DFT results

Q: What does r2SCAN meta-GGA give for Sc6As2PSb2Bi in C2/m, no. 12?
A: The volume is 23 A^3/atom.

Q: What does HSE06+D3 give for As4Te3S3 in Cm?
A: The volume is 25 A^3/atom.

Task: estimate the r2SCAN meta-GGA result for Ta3W4Mo in P4/mmm, no. 123.
Answer: volume 17 A^3/atom

Q: What does SevenNet-l3i5 (machine-learned potential) give for MnCo4Ru in Amm2, no. 38?
A: The volume is 11 A^3/atom.

Q: What does r2SCAN meta-GGA give for V3Rh2Pt in P4/mmm?
A: The volume is 14 A^3/atom.

Q: What does DFT (PBEsol) give for Nb2Si2BiSb in P4mm, no. 99?
A: The volume is 18 A^3/atom.

Q: What does DFT (PBEsol) give for BaPtZn3 in I4mm?
A: The volume is 21 A^3/atom.

Task: estimate the r2SCAN meta-GGA result for ordered Al0.25In0.75As0.25Sb0.75 in Cm, no. 8.
Answer: volume 32 A^3/atom

Q: What does DFT (PBEsol) give for KFeCl3 in C2/m, no. 12?
A: The volume is 26 A^3/atom.
Experiment gives KFeCl3 (Pnma) a volume of 23.71 Å³/atom (diffraction).

Task: estimate the r2SCAN meta-GGA result for IrRh2Al3 in P4/mmm.
Answer: volume 13 A^3/atom

Task: estimate the OFR2 result for CuAgHgSnTe4 in C2.
Answer: volume 31 A^3/atom

Q: What does BEEF-vdW give for ZrNbSe3Te in Pm, no. 6?
A: The volume is 26 A^3/atom.

Q: What does DFT (PBEsol) give for Ti6Co5Ni3Zn2 in Pm, no. 6?
A: The volume is 12 A^3/atom.

Task: estimate the r2SCAN meta-GGA result for Fe2Pd5Pt in I4/mmm, no. 139.
Answer: volume 14 A^3/atom

Task: estimate the DFT (PBEsol) result for ThOsSi3 in I4mm, no. 107.
Answer: volume 18 A^3/atom

Task: estimate the vdW-DF3-opt2 result for ordered TiRhAs0.75P0.25 in P-43m, no. 215.
Answer: volume 17 A^3/atom

Q: What does DFT (PBEsol) give for BiGaO3 in Pcca, no. 54?
A: The volume is 14 A^3/atom.

Task: estimate the r2SCAN meta-GGA result for Hf2TiMoN2 in Amm2, no. 38.
Answer: volume 14 A^3/atom

Q: What does DFT (PBEsol) give for ordered Zr0.25Ti0.75TaGe in Amm2, no. 38?
A: The volume is 17 A^3/atom.

Task: estimate the TM result for CrFeSi in F-43m.
Answer: volume 12 A^3/atom

Q: What does r²SCAN+rVV10 give for Zr4CoRu3Si4 in P-1, no. 2?
A: The volume is 16 A^3/atom.

Task: estimate the MACE-MPA-0 (machine-learned potential) result for Mn3V3Si2 in Pn-3m, no. 224.
Answer: volume 12 A^3/atom

Task: estimate the PET-MAD-S 1.6 (machine-learned potential) result for ordered Ba1.5Sr0.5MgS2Br2 in Amm2, no. 38.
Answer: volume 29 A^3/atom

Task: estimate the DFT (PBEsol) result for SnSe3 in P21/m, no. 11.
Answer: volume 26 A^3/atom

Q: What does PET-OMat-S (machine-learned potential) give for NiPt7Al4 in Pm, no. 6?
A: The volume is 15 A^3/atom.

Q: What does EAM (force field) give for Cu2Ni4Pd in Cm, no. 8?
A: The volume is 12 A^3/atom.

Q: What does DFT (PBEsol) give for CoPd3Ni3 in Imm2, no. 44?
A: The volume is 12 A^3/atom.

Task: estimate the r²SCAN+D3(BJ) result for Pt5PdTe9S3 in Cm, no. 8.
Answer: volume 24 A^3/atom

Task: estimate the PET-OMAD-S (machine-learned potential) result for Pd8Ga2Ge in Immm, no. 71.
Answer: volume 15 A^3/atom

Q: What does PET-OMat-S (machine-learned potential) give for CaFeNiSi2 in I-4m2?
A: The volume is 15 A^3/atom.

Q: What does r2SCAN meta-GGA give for EuCa2Pb4 in Immm, no. 71?
A: The volume is 33 A^3/atom.

Task: estimate the EAM (force field) result for Pt3Ni7 in Pmm2, no. 25.
Answer: volume 12 A^3/atom